## V-Mn-Pd compound V2MnPd8, slab model of the (100) surface, ca. 13 Å thick, in the ordered crystal's own setting
GGA-PBEsol results
remark: doubtful
net moment: 0.45 μB/atom

## cerium aluminum germanide CeAl2Ge2 [No. 164]
r²SCAN results
net moment: 0.26 μB/atom

## niobium nickel silicide NbNiSi2 [No. 129]
GGA-PBEsol results
net moment: 0.05 μB/atom

## FeIr2 [P-3m1], (11-20) surface, 5.3 Å film
GGA-PBEsol results
net moment: 0.81 μB/atom

## Fe4Pt3Pd2 [C2/m]
r²SCAN results
net moment: 1.63 μB/atom

## UCu2Si2 [I4/mmm], (100) surface, 3.9 Å film
PBEsol+SOC results
remark: doubtful: differences from other cells or methods may come from unequal k-meshes, smearings or other settings
net moment: 0.49 μB/atom

## lanthanum copper fluoride LaCu2F6 [No. 12], (110)-oriented surface, film thickness 11.1 Å
HISS results
net moment: 0.11 μB/atom

## Ni-Ag-Cu compound NiAgCu3 [No. 160], (11-20)-oriented surface, film thickness 5.2 Å
r²SCAN results
net moment: 0.13 μB/atom

## Ni-Al compound Ni4Al [No. 74]
LDA results
net moment: 0.09 μB/atom

## Co-Pd-Ni compound Co4PdNi [No. 156], (11-20)-oriented surface, film thickness 5.1 Å
HSE results
remark: doubtful: the run may have ended in a false, metastable or unconverged electronic or spin state
net moment: 1.58 μB/atom

## neodymium rhodium germanide NdRh2Ge2 [No. 139]
GGA-PBEsol results
remark: doubtful
net moment: 0.70 μB/atom
experimental value: saturation moment per atom 0.518 μB (in a saturating field, 4.2 K, extraction magnetometry)

## Ti-Nb-Mo-Co compound TiNbMoCo [No. 44], (100)-oriented surface, film thickness 8.0 Å
r²SCAN results
remark: doubtful: the cells may differ in a second way, such as a distortion that only some of them made, so their differences needn't come from the stated change
net moment: 0.32 μB/atom

## Fe-Pt-Ni compound Fe2Pt2Ni3 [No. 12], (100)-oriented surface, film thickness 12.2 Å
r²SCAN results
net moment: 1.31 μB/atom

## Ru-Fe-Al compound RuFe2Al3 [No. 123]
HISS results
net moment: 0.83 μB/atom

## lanthanum ruthenium iron phosphide LaRuFeP2 [No. 119], (100)-oriented surface, film thickness 3.9 Å
PBEsol+SOC results
net moment: 0.38 μB/atom

## Mn-Fe-Ni compound MnFe3Ni2 [No. 12], (001)-oriented surface, film thickness 5.2 Å
optB88-vdW results
net moment: 2.18 μB/atom